Calculated properties

Ti6Nb4CoPd in I4/mmm | optB86b-vdW (remark: doubtful: it includes the strain energy of another functional's geometry) | formation enthalpy: -0.13 eV/atom
BaIrGeO6 in P312 | r2SCAN (remark: not the ground state) | formation enthalpy: -1.70 eV/atom
TaNb2CN2 in Cm | r2SCAN+SOC | formation enthalpy: -1.01 eV/atom
MgPt2Si2 in C2/m | rev-vdW-DF2 | mean atomic volume: 16.8 Å^3/atom
Hf2TiN3 in Immm | SG4 | density of electronic states g(E) within roughly 0.2 eV on either side of the Fermi level: 0.367 states/eV per atom
CaAuGe in P6_3/mmc | r2SCAN | mean atomic volume: 22.2 Å^3/atom; vs measured: CaAuGe (Pnma): volume = 20.76 Å³/atom (diffraction)
LiMnCl6 in C2/m | HSE06 (remark: doubtful) | harmonic average of the effective mass of holes over crystal directions: 1.092 m_0
ordered PbS0.25Se0.75 in P4/mmm | r2SCAN | mean atomic volume: 28.8 Å^3/atom
NbRuSi in P-6m2, under biaxial strain of +3% in the (10-10) plane, other dimensions fixed | PET-OMat-S (machine-learned potential) | lowest optical-branch frequency at the BZ center (negative for an imaginary mode): 100.7 cm⁻¹
In3Al2P3As2 in Imm2 | PBEsol | formation enthalpy: -0.31 eV/atom
LaY2NC2 in P-3m1 | r2SCAN | mean atomic volume: 17.1 Å^3/atom
Ca3STe2 in I4/mmm | r2SCAN (remark: without LO-TO splitting) | ω_max(Γ): 251 cm⁻¹
NiCuTe in F-43m, -3% biaxial strain in the (001) plane, other dimensions held | HSE06 | lowest optical-branch frequency at the BZ center (negative for an imaginary mode): 131.9 cm⁻¹
Zr2N2O in I4/mmm | r2SCAN (remark: doubtful: two programs disagree under PBEsol) | calculated band gap E_g: 2.04 eV
wurtzite BAs, uniaxial strain ε = -1.5% along [0001] | CAM-B3LYP | calculated minimum direct band gap: 5.802 eV; vs measured: unstrained BAs (zinc blende, F-43m): smallest direct gap = 4.12 eV (300 K, spectroscopic ellipsometry)
MnRh2Ga in Fm-3m | HSE06 | density of electronic states g(E) within roughly 0.2 eV on either side of the Fermi level: 0.265 states/eV per atom | spin polarization near the Fermi level: 2.86 % | maximum local spin moment: 4.220 μB
Na3PTe4 in I-43m | SevenNet-l3i5 (machine-learned potential) | mean atomic volume: 30.7 Å^3/atom
kesterite Cu2ZnSnSe4, uniaxial strain ε = -1% along [001] | r2SCAN | lowest optical-branch frequency at the BZ center (negative for an imaginary mode): 60.32 cm⁻¹ | lattice thermal conductivity (κ_xx + κ_yy + κ_zz)/3 at 300 K: 7.031 W/mK | κ_lat ⊥ c at 300 K: 6.970 W/mK | c-axis component of the lattice thermal conductivity tensor at 300 K: 7.153 W/mK | isotopically pure lattice thermal conductivity κ_pure at 300 K, averaged over x, y and z: 7.102 W/mK; vs measured: Cu2ZnSnSe4 (I-4): thermal conductivity = 3.75 W/(m K) (at slightly above 300 K, on a pressed powder); unstrained Cu2ZnSnSe4 (I-4): thermal conductivity = 3.2 W/(m K)
Li6PO5F in F-43m | SOGGA (remark: doubtful) | harmonic average of the effective mass of holes over crystal directions: 3.722 m_0
ordered Rb0.8K0.2H in R-3m | LDA | formation enthalpy: -0.39 eV/atom
Sr2Cr2OS2F2 in I4/mmm, at a pressure of 12 GPa | PET-OMat-S (machine-learned potential) | mean atomic volume: 15.1 Å^3/atom
MgCaO2 in R-3m, lattice fixed to that of MgCdO2 | r2SCAN | calculated band gap E_g: 4.97 eV
TlPF6 in R-3m, +0.8% biaxial strain in the (0001) plane | PBEsol | orientationally averaged electronic relative permittivity ε_r,∞: 2.252 | orientationally averaged refractive index in the long-wavelength limit: 1.501 | n_e − n_o: 0.044 | lowest optical-branch frequency at the BZ center (negative for an imaginary mode): 25.93 cm⁻¹
ordered Mg0.4Zn0.6O in Imm2 | MS-PBEl | m_e*: 0.26 m_0